rock-salt ZrC [No. 225], at 4 GPa by DFT-PBEsol -> lattice constant a 4.644 Å, density 6.847 g/cm3, average nearest-neighbor distance ⟨dNN⟩ 2.322 Å, shortest C nearest-neighbour distance 2.322 Å, longest C bond length in the first coordination shell 2.322 Å, volume change -1.620 % [measured: ZrC (cubic, NaCl-type, Fm-3m) at ambient pressure: density = 6.51 g/cm³ (X-ray density); ZrC (fcc, Fm-3m) at ambient pressure: a = 4.68 Å]
rock-salt ZrN [Fm-3m], at 2.5 GPa by DFT-PBEsol -> lattice constant a 4.539 Å, density 7.476 g/cm3, average nearest-neighbor distance ⟨dNN⟩ 2.269 Å, shortest Zr nearest-neighbour distance 2.269 Å, longest Zr bond length in the first coordination shell 2.269 Å, volume change -0.907 % [measured: ZrN (NaCl type, Fm-3m) at ambient pressure: density = 7.349 g/cm³ (X-ray density); ZrN (rock salt, Fm-3m) at ambient pressure: a = 4.61 Å]
PtCuAl [P3m1] by DFT-PBEsol -> lattice constant a 2.809 Å, c-axis length 6.076 Å, density 11.43 g/cm3, average nearest-neighbor distance ⟨dNN⟩ 2.543 Å
galena (PbS) [Fm-3m], at 4 GPa by DFT-PBEsol -> lattice constant a 5.778 Å, density 8.239 g/cm3, average nearest-neighbor distance ⟨dNN⟩ 2.889 Å, shortest S nearest-neighbour distance 2.889 Å, longest S bond length in the first coordination shell 2.889 Å, volume change -5.980 % [measured: PbS (cubic, Fm-3m) at ambient pressure: a = 5.94 Å, density = 7500 kg/m³ (299 K)]
hexagonal LaCl3 [No. 176], under biaxial strain of -1.5% in the (0001) plane by DFT-PBEsol -> lattice constant a 7.316 Å, c-axis length 4.367 Å, density 4.024 g/cm3, average nearest-neighbor distance ⟨dNN⟩ 2.894 Å, shortest Cl nearest-neighbour distance 2.894 Å, longest Cl bond length in the first coordination shell 2.925 Å [measured: unstrained LaCl3 (P63/m): a = 7.478, c = 4.375 Å, density = 3.84 g/cm³ (298 K)]
RhAl [No. 166] by DFT-PBEsol -> lattice constant a 4.203 Å, c-axis length 5.152 Å, density 8.211 g/cm3, average nearest-neighbor distance ⟨dNN⟩ 2.574 Å, average distance from Rh to its 8 nearest neighbors 2.574 Å [measured: RhAl (Pm-3m): density = 8.1 g/cm³ (X-ray)]
B2 YZn [No. 221] by DFT-PBEsol -> lattice constant a 3.521 Å, density 5.867 g/cm3, average nearest-neighbor distance ⟨dNN⟩ 3.050 Å, shortest Y nearest-neighbour distance 3.050 Å, longest Y bond length in the first coordination shell 3.050 Å [measured: a = 3.577 Å]
half-Heusler HfNiSn by DFT-PBEsol -> lattice constant a 6.034 Å, density 10.76 g/cm3, average nearest-neighbor distance ⟨dNN⟩ 2.613 Å, shortest Ni nearest-neighbour distance 2.613 Å, longest Ni bond length in the first coordination shell 2.613 Å [measured: a = 6.083 Å (quoted from Jeitschko), density = 10.5 g/cm³ (AgAsMg type, powder, X-ray density)]
3C-SiC, at 6 GPa by DFT-PBEsol -> lattice constant a 4.322 Å, density 3.299 g/cm3, average nearest-neighbor distance ⟨dNN⟩ 1.871 Å, shortest Si nearest-neighbour distance 1.871 Å, longest Si bond length in the first coordination shell 1.871 Å, volume change -2.549 % [measured: SiC (3C, F-43m) at ambient pressure: a = 4.36 Å (300 K); SiC (beta, F-43m) at ambient pressure: density = 3.15 g/cm³ (single crystal, whisker, from specific gravity)]
B2AsSb [No. 115], at 4 GPa by DFT-PBEsol -> lattice constant a 3.498 Å, c-axis length 4.971 Å, density 5.960 g/cm3, average nearest-neighbor distance ⟨dNN⟩ 2.118 Å, shortest Sb nearest-neighbour distance 2.206 Å, longest Sb bond length in the first coordination shell 2.206 Å
LaAl2Ge2 [No. 164] by DFT-r2SCAN -> lattice constant a 4.288 Å, c-axis length 7.060 Å, density 4.994 g/cm3, average nearest-neighbor distance ⟨dNN⟩ 2.674 Å [measured: a = 4.297, c = 7.013 Å (powder, X-ray diffraction)]
orthorhombic FeSe2, +2% strain applied along the [001] axis by DFT-PBEsol -> lattice constant a 4.690 Å, b lattice parameter 5.685 Å, c-axis length 3.620 Å, density 7.357 g/cm3, average nearest-neighbor distance ⟨dNN⟩ 2.327 Å, shortest Se nearest-neighbour distance 2.327 Å [measured: FeSe2 (Pnnm): a = 4.783, b = 5.777, c = 3.579 Å (50 K, diffraction, on the paper's own axes); unstrained FeSe2 (marcasite, Pnnm): density = 7.05 g/cm³ (from X-ray cell)]
SrAlSiH [No. 156] by DFT-PBEsol -> lattice constant a 4.203 Å, c-axis length 4.799 Å, density 3.250 g/cm3, average nearest-neighbor distance ⟨dNN⟩ 2.114 Å, average distance from Sr to its 3 nearest neighbors 2.467 Å [measured: a = 4.214, c = 4.952 Å (powder)]
fcc Au, at 12 GPa by DFT-PBEsol -> lattice constant a 4.004 Å, density 20.38 g/cm3, average nearest-neighbor distance ⟨dNN⟩ 2.831 Å, shortest Au nearest-neighbour distance 2.831 Å, longest Au bond length in the first coordination shell 2.831 Å, volume change -5.601 % [measured: Au (ccp, Fm-3m) at ambient pressure: density = 19.32 g/cm³ (293 K); Au (fcc, Fm-3m) at ambient pressure: a = 4.078 Å (298 K)]
CsCl-type MgRh by DFT-PBEsol -> lattice constant a 3.082 Å, density 7.216 g/cm3, average nearest-neighbor distance ⟨dNN⟩ 2.669 Å, average distance from Rh to its 8 nearest neighbors 2.669 Å [measured: a = 3.099 Å (CsCl type, 298 K)]
AlB2-type ScB2 [P6/mmm], at 5 GPa by DFT-PBEsol -> lattice constant a 3.106 Å, c-axis length 3.454 Å, density 3.830 g/cm3, average nearest-neighbor distance ⟨dNN⟩ 2.026 Å, shortest B nearest-neighbour distance 1.793 Å, longest B bond length in the first coordination shell 1.793 Å [measured: ScB2 (AlB2 type, P6/mmm) at ambient pressure: a = 3.146, c = 3.517 Å, density = 3.67 g/cm³ (298 K)]